Computed values

1. Ta₂Si₄CGe₅ [P3m1]: DFT (r2SCAN) (remark: doubtful: it relaxed to a cell whose proportions differ from the given one's by over 8%) V/N 17.7 Å³ per atom
2. ordered Ge₀.₂₅Si₀.₇₅ [P3m1], at 1.5 GPa: GFN1-xTB (tight binding) V/N 22.1 Å³ per atom
3. MgGeZn₂O₄ [Pm], at the lattice parameters of MgCdZn₂O₄: DFT (PBEsol) average nearest-neighbor distance 1.977 Å, ⟨d⟩ from the Ge site to its 4 NNs 2.067 Å
4. ScGaSi₂O₇ [C2]: DFT (PBEsol) average electron effective mass 0.63 m0
5. Li3NbO8 [I-42m]: PBE0@PBE theoretical band gap 5.50 eV
6. LiNbO3-type magnesium metastannate, -2% uniaxial deformation along [0001]: DFT (PBE) strain-induced change in total energy 2.820 meV atom⁻¹, tension-positive uniaxial stress -3.951 GPa
7. Ge3SiO8 [Immm], -3.6% uniaxial strain along [100]: DFT (PBE) V/N 9.2 Å³ per atom
8. 4H-silicon carbide, P63mc (form 1) before relaxation: DFT (r2SCAN) (remark: doubtful: it includes the strain energy of another functional's geometry) energy relative to the P3m1 phase 0.05 meV atom⁻¹
9. LaYO₃ (lanthanum yttrium oxide) [P3m1], (0001) biaxial strain, ε = -1.2%: DFT (PBE) strain-induced change in total energy 3.677 meV atom⁻¹, average in-plane stress (tensile positive) -3.127 GPa
10. InGaAs2 [P-4m2], on the lattice of InGaP2: SevenNet-l3i5+D3(BJ) (machine-learned potential) (remark: without LO-TO splitting) highest Γ-point phonon frequency 260 cm⁻¹
11. Eu₂Hg₆Al₃ [R3̄c]: PBE+U V/N 24.1 Å³ per atom
12. RuO₄ (ruthenium tetroxide) [C2/c]: r2SCAN+D3(BJ) average electron effective mass 2.37 m0
13. TaGe₂ (tantalum digermanide) [I4/mmm], at 3 GPa: DFT (PBEsol) (remark: without LO-TO splitting) highest Γ-point phonon frequency 235 cm⁻¹
14. ordered In₀.₄Ga₀.₂Al₀.₄N [R3m], (0001) biaxial strain, ε = -1.2%: PET-OMAD-S+D3(BJ) (machine-learned potential) V/N 12.2 Å³ per atom
15. BaCu₂SnSe₄ (CBTSe) [Ama2], (001) biaxial strain, ε = -2%: DFT (PBE) maximum distance from Sn to its first-shell neighbors 2.598 Å, strain perpendicular to the (001) plane 1.288 %
16. Ca₂TiSiO₆ [P4/mmm], P4/mmm ordering, 67% unlike pairs: DFT (PBEsol) V/N 10.2 Å³ per atom [expt.: Ca2TiSiO6 (Fm-3m): volume 10.17 Å³/atom (diffraction)]